Compound & Space group & Case & Method & Remark & Result & experimental value \\
\hline
SnGe4Te5 & Cm & -2% uniaxial strain along [100] & PBEsol & - & calculated E_gap 0.40 eV & - \\
Mg3SSe2 & P3m1 & - & PET-OMAD-S (machine-learned potential) & - & stiffness matrix element C44 11.81 GPa; Poisson's ratio (Hill) 0.379; longitudinal acoustic velocity (polycrystalline average) 4.727 km s⁻¹; polycrystalline transverse sound velocity 2.085 km s⁻¹; Debye temperature from elastic constants 239.9 K & - \\
monoclinic Br6NO2P & No. 12 & - & rev-vdW-DF2 & - & theoretical density 3.757 g/cm³; average nearest-neighbor distance ⟨dNN⟩ 2.025 Å; unit-cell edge length a 11.15 Å; lattice constant b 7.135 Å; cell length c 6.246 Å; β angle of the conventional unit cell 98.12 ° & - \\
Ti5Pb & Cmmm & on the lattice of Ti5Ge & PBEsol & - & near-Fermi-level density of states (DOS, window half-width ≈ 0.2 eV) 1.148 states/eV per atom & - \\
L12 GeMn3 & No. 221 & (111) plane strained biaxially by -0.8% & LAK & - & near-Fermi-level density of states (DOS, window half-width ≈ 0.2 eV) 0.716 states/eV per atom; mean Fermi velocity ⟨vF⟩ 3.134 10⁵ m/s; DOS spin polarization near EF -28.79 %; highest spin magnetic moment among all atomic sites 3.282 Bohr magnetons & unstrained GeMn3 (Pm-3m): ordered moment = 0.87 μB (powder, for Mn, saturation magnetisation per Mn) \\
tetragonal O3W & No. 130 & uniaxial [001] strain of -0.75% & HSE06 & doubtful & reflectivity R(λ = 589 nm) 21.62 %; extinction coefficient κ (λ = 589 nm) 0.001 & - \\
BaBiTe2F & C2/m & - & optB88-vdW & - & hole effective mass (harmonic mean over directions) 2.075 mₑ & - \\
Mg2CuAl & P63/mmc & - & HSE06 & doubtful: it includes the strain energy of another functional's geometry & formation enthalpy -0.09 eV/atom & - \\
CO2 & P42/mnm & started as P41212 & MACE-MPA-0 (machine-learned potential) & doubtful: it includes the strain energy of another functional's geometry & formation enthalpy -1.47 eV/atom & - \\
orthorhombic Al4CO4 & No. 36 & uniaxial [100] strain of +1% & MACE-MPA-0 (machine-learned potential) & - & E(ε) − E(0) 0.831 meV/atom; uniaxial stress (+ tensile, − compressive) 2.115 GPa & - \\
tetragonal MgO6Sn2Zn3 & No. 99 & - & HSE06+D3(BJ) & doubtful: it includes the strain energy of another functional's geometry & formation enthalpy -1.35 eV/atom & - \\
rhombohedral Cl3Li3MoO3 & No. 146 & - & r2SCAN & - & calculated E_gap 2.90 eV & - \\